Benchmark for half-Heusler ZrCoSb

Longitudinal speed of sound
- calculated, vdW-DF3-opt2: 5.54 km/s
- calculated, BEEF-vdW: 5.44 km/s
- calculated, vdW-DF2: 5.11 km/s
- calculated, GGA-PBE: 5.49 km/s
- calculated, rev-vdW-DF2: 5.52 km/s
- calculated, rVV10: 5.42 km/s
- calculated, GGA-PBEsol: 5.646 km/s
- calculated, r²SCAN: 5.68 km/s
- calculated, vdW-DF-cx: 5.62 km/s
- calculated, BLYP: 5.23 km/s
- calculated, r2SCAN+D3: 5.74 km/s
- calculated, DFT-LDA: 5.73 km/s
- calculated, PBE+D3: 5.64 km/s
- calculated, r2SCAN+rVV10: 5.73 km/s
- experiment: 5.545 km/s (polycrystal, 96% dense, ultrasonic pulse-echo)
- experiment: 5.54 km/s (give or take 0.39, at room temperature, by ultrasonic pulse-echo, on a polycrystal)
- experiment: 5.623 km/s
- experiment: 5.488 km/s (half-Heusler, ceramic)

Bulk modulus
- calculated, r²SCAN: 146 GPa
- calculated, BLYP: 119 GPa
- calculated, r2SCANh: 152 GPa
- calculated, vdW-DF3-opt2: 142 GPa
- calculated, rev-vdW-DF2: 141 GPa
- calculated, GGA-PBEsol: 150 GPa
- calculated, HSE: 153 GPa
- calculated, PBE0: 155 GPa
- calculated, optB86b-vdW: 143 GPa
- calculated, PBE+D3: 148 GPa
- calculated, r2SCAN+D4: 149 GPa
- calculated, GGA-PBE: 136 GPa
- calculated, DFT-LDA: 160 GPa
- calculated, optB88-vdW: 137 GPa
- experiment: 135 GPa

Debye temperature
- calculated, GGA-PBEsol: 403.2 K
- calculated, PBE0: 419 K
- calculated, HSE: 416 K
- calculated, DFT-LDA: 410 K
- calculated, r2SCAN+D4: 409 K
- calculated, optB86b-vdW: 393 K
- calculated, LAK: 398 K
- calculated, rev-vdW-DF2: 390 K
- calculated, GGA-PBE: 389 K
- calculated, rVV10: 379 K
- calculated, r²SCAN: 406 K
- calculated, RPBE: 381 K
- calculated, vdW-DF-cx: 399 K
- calculated, HSE06+D3: 438 K
- experiment: 392 K (polycrystal, from elastic constants, from speeds of sound)
- experiment: 376 K (polycrystal, 96% dense, from elastic constants, from pulse-echo sound velocities)
- experiment: 399 K (from elastic constants, from measured speeds of sound)